Computed values

Pb2MnWO6 (lead manganese tungstate) (#225) by r2SCAN+U -> V/N 13.3 Å³ per atom
ordered BaZr0.75Ti0.25O3 (#123) by r2SCAN+rVV10 -> V/N 14.2 Å³ per atom
Nb2B (#164) by r2SCAN meta-GGA -> V/N 14.7 Å³ per atom
perovskite strontium metagermanate by HSE06 hybrid DFT -> V/N 10.9 Å³ per atom; vs experiment: SrGeO3 (C2/c): volume = 15.91 Å³/atom (293 K, diffraction)
NbMnCo4 (#216) by r2SCAN meta-GGA -> V/N 12.4 Å³ per atom
clathrate-I Ge19Sb4I4 by HSEsol -> V/N 23.5 Å³ per atom
Hg2ZnO3 (Cmc21) by r2SCAN meta-GGA -> V/N 15.4 Å³ per atom
Zr2Ni3Si (#194) by GGA-PBEsol -> V/N 13.8 Å³ per atom
Hf4CN (#109) by r2SCAN meta-GGA -> V/N 15.8 Å³ per atom
CdSnSbP (#9) by HSE06 hybrid DFT -> V/N 29.8 Å³ per atom
Hf4C2N (#12) by r2SCAN meta-GGA -> V/N 13.9 Å³ per atom
orthorhombic dipotassium sulfate by HSE06 hybrid DFT -> V/N 15.9 Å³ per atom; vs experiment: volume = 15.22 Å³/atom (100 K, diffraction)
TaGa2 (#65) by r2SCAN meta-GGA -> V/N 16.0 Å³ per atom
CoAlGe (P21/m) by r2SCAN meta-GGA -> V/N 14.4 Å³ per atom
Sc3SnO (#127) by r2SCAN+rVV10 -> V/N 17.5 Å³ per atom
YVO4 (yttrium vanadate) (#63) by r2SCAN meta-GGA -> V/N 14.9 Å³ per atom; vs experiment: YVO4 (I41/amd): volume = 13.28 Å³/atom (diffraction)
SnGeTe2 (Pm) by r2SCANh -> V/N 31.0 Å³ per atom
Nd5Ni6In11 (Cmmm) by r2SCAN meta-GGA -> V/N 21.2 Å³ per atom
ScZrN2 (P4/mmm) by r2SCAN meta-GGA -> V/N 11.7 Å³ per atom
rutile TiO2 (P42/mnm) by HSE06 hybrid DFT -> V/N 10.3 Å³ per atom; vs experiment: volume = 10.40 Å³/atom (diffraction)
Cs2MnCl4 (I4/mmm) by r2SCAN+U+rVV10 -> V/N 31.3 Å³ per atom
LaZn2 (#74) by r2SCAN meta-GGA -> V/N 21.9 Å³ per atom; vs experiment: volume = 23.00 Å³/atom (diffraction)
AgInSeS (#9) by r2SCAN+rVV10 -> V/N 25.8 Å³ per atom
Mg2NiZn3 (#166) by r2SCAN+rVV10 -> V/N 14.8 Å³ per atom
Ti5Cr (#65) by r2SCAN meta-GGA -> V/N 17.0 Å³ per atom
Li2HgSnTe4 (#121) by r2SCAN+rVV10 -> V/N 32.2 Å³ per atom
Ti6Si2B (#189) by r2SCAN meta-GGA -> V/N 14.6 Å³ per atom; vs experiment: volume = 14.86 Å³/atom (diffraction)
β-V2O5 (P21/m) by r2SCAN+rVV10 -> V/N 11.1 Å³ per atom; vs experiment: V2O5 (Pmmn): volume = 12.80 Å³/atom (292 K, diffraction)
zinc-blende magnesium selenide (#216) by r2SCAN+rVV10 -> V/N 26.1 Å³ per atom
VFe6Ge (R-3m) by r2SCAN meta-GGA -> V/N 12.1 Å³ per atom
GaNb3O9 (#26) by r2SCAN meta-GGA -> V/N 12.1 Å³ per atom
Sr3GaAlP4 (C2) by r2SCAN+rVV10 -> V/N 24.7 Å³ per atom